Computed values

Al10P8SbAs (Pm), on the lattice of Ga10P8SbAs by PBE+D3 => directionally averaged hole effective mass (harmonic mean) 0.319 m₀
monoclinic Si₅C₄Ge (Cm), +1% uniaxial strain along [100], other dimensions held by PBE => average DOS within approximately ±0.2 eV of the Fermi level 0.100 states/eV per atom, E_strained − E_unstrained 1.424 meV/atom, longitudinal stress in uniaxial tension (+) or compression (−) 3.646 GPa
GaN5O14 (I-4) by PBEsol+D3(BJ) => theoretical minimum vertical band gap 1.321 eV
tetragonal Sr₂CrCoO₆ (P4/mmm) by PBEsol => average DOS within approximately ±0.2 eV of the Fermi level 0.653 states/eV per atom, spin polarisation of the electronic states near the Fermi level 33.37 %
orthorhombic NiGe (Pnma) by PBEsol => volume 13.1 Å³/atom; vs observed: volume = 13.40 Å³/atom (diffraction)
orthorhombic Rb₂YTe₂F (Cmmm) by HSE06@PBE => theoretical bandgap 1.69 eV
In2PAs (P-4m2) by HSE06@PBE => theoretical minimum vertical band gap 0.769 eV
monoclinic Sc₅InN₆ (P2/m) by PET-OMAD-S (machine-learned potential) => arithmetic mean of the Voigt and Reuss shear moduli 135.7 GPa, Hill-averaged Young's modulus 331.3 GPa